According to HSE06, BeZn4S5 in I-4 has a volume per atom of 18.7 Å³/atom.

According to r²SCAN, Sc3Ir2Cu in P-3m1 has a volume per atom of 16.7 Å³/atom.

According to r²SCAN, GaSc3S6 in R3 has a volume per atom of 20.5 Å³/atom.

At the r²SCAN level, Ti4GeN2 in Cmcm shows a volume per atom of 12.3 Å³/atom.

According to r²SCAN, TcCu2Br6 in R-3 has a volume per atom of 26.7 Å³/atom.

At the r²SCAN level, DyAsO4 in I4_1/amd shows a volume per atom of 13.1 Å³/atom. Experiment gives it a volume of 13.10 Å³/atom (diffraction).

At the r2SCAN+rVV10 level, BiSrO2Cl in Cmcm shows a volume per atom of 19.6 Å³/atom.

At the r²SCAN level, Co2CdO4 in Fd-3m shows a volume per atom of 10.4 Å³/atom.

At the r²SCAN level, scheelite-type VYO4 shows a volume per atom of 11.8 Å³/atom. In experiments on VYO4 (I41/amd), the volume is 13.28 Å³/atom (diffraction).

At the r²SCAN level, Ta3NaN5 in C2/m (without spin polarization) shows a volume per atom of 11.8 Å³/atom. Experiment gives Ta3NaN5 (Cmcm) a volume of 11.69 Å³/atom (diffraction).

According to r²SCAN, CdCuAgSiS4 in I-4 has a volume per atom of 20.6 Å³/atom.

According to r²SCAN, AuCu3-type In3Sc has a volume per atom of 22.6 Å³/atom. In experiments on it, the volume is 22.18 Å³/atom (diffraction).

At the r²SCAN level, ordered Cu3Ta0.5Nb0.5S4 in P-4m2 shows a volume per atom of 20.7 Å³/atom.

At the LDA level, NiMo2WB3 in Cmcm shows a volume per atom of 10.0 Å³/atom.

At the r²SCAN level, YB6 in Pm-3m shows a volume per atom of 9.8 Å³/atom.

According to r2SCAN+U, Ni2BaF6 in Pnma has a volume per atom of 13.9 Å³/atom.